{"formula": "Li2MnFeO4", "sg": "P2, monoclinic", "case": "+1.5% uniaxial strain along [010]", "xc": "LDA+U", "maximum spin magnetic moment on a single atom [μB]": 3.757}
{"formula": "spinel manganese ferrite", "sg": "Fd-3m, cubic", "xc": "DFT-r2SCAN", "maximum spin magnetic moment on a single atom [μB]": 4.290, "observed": "ordered moment 4.6 μB (spinel, for Mn, 4.2 K, tetrahedral A site, neutron diffraction)"}
{"formula": "orthorhombic lanthanum chromite", "case": "spins ferromagnetic", "xc": "DFT-HSE06", "maximum spin magnetic moment on a single atom [μB]": 2.450, "observed": "LaCrO3 (Pnma): ordered moment 2.45 μB (for Cr, 4.2 K)"}
{"formula": "Bi2MnAlO6", "sg": "Amm2, orthorhombic", "xc": "DFT-r2SCAN", "maximum spin magnetic moment on a single atom [μB]": 3.740}
{"formula": "NiVAsO6", "sg": "Cc, monoclinic", "xc": "RPBE", "maximum spin magnetic moment on a single atom [μB]": 1.546}
{"formula": "CdCl2-type cobalt chloride", "case": "+0.8% uniaxial strain along [11-20]", "xc": "vdW-DF-C09", "maximum spin magnetic moment on a single atom [μB]": 2.464, "strain energy per atom [meV/atom]": -0.024, "longitudinal stress in uniaxial tension (+) or compression (−) [GPa]": -0.055, "observed": "unstrained CoCl2 (rhombohedral, R-3m): ordered moment 3.1 μB (for Co, neutron diffraction)"}
{"formula": "vanadium diiodide", "sg": "P-3m1, trigonal", "xc": "DFT-PBEsol", "maximum spin magnetic moment on a single atom [μB]": 2.491}
{"formula": "cobalt metagermanate", "sg": "C2/c, monoclinic", "case": "spins ferromagnetic", "xc": "MS2", "maximum spin magnetic moment on a single atom [μB]": 2.605, "observed": "CoGeO3 (C2/c): ordered moment 2.86 μB (single crystal, for Co, 3 K, single-crystal neutron diffraction)"}
{"formula": "Mn4Al3C2", "sg": "P4/mmm, tetragonal", "xc": "DFT-PBE", "maximum spin magnetic moment on a single atom [μB]": 0.660}
{"formula": "TaNbV2O8", "sg": "P-1, triclinic", "case": "spins ferromagnetic", "xc": "DFT-r2SCAN", "maximum spin magnetic moment on a single atom [μB]": 1.809}
{"formula": "BiVS4", "sg": "P2/m, monoclinic", "case": "+1.5% uniaxial strain along [010]", "xc": "DFT (LDA)", "maximum spin magnetic moment on a single atom [μB]": 0.002}
{"formula": "Cs2MnFeF8", "sg": "P21/c", "xc": "DFT-r2SCAN", "maximum spin magnetic moment on a single atom [μB]": 4.260}
{"formula": "BiRuFe2O6", "sg": "R3, rhombohedral", "xc": "DFT-HSE06", "maximum spin magnetic moment on a single atom [μB]": 3.938}
{"formula": "NaCo4BiO7", "sg": "Cmc21", "xc": "DFT-r2SCAN", "maximum spin magnetic moment on a single atom [μB]": 2.630}
{"formula": "NaMn4V3O12", "sg": "Im-3", "xc": "DFT-r2SCAN", "maximum spin magnetic moment on a single atom [μB]": 3.580}
{"formula": "NiClI", "case": "sheet, -1% biaxial strain in its plane", "xc": "LDA+U", "maximum spin magnetic moment on a single atom [μB]": 1.477}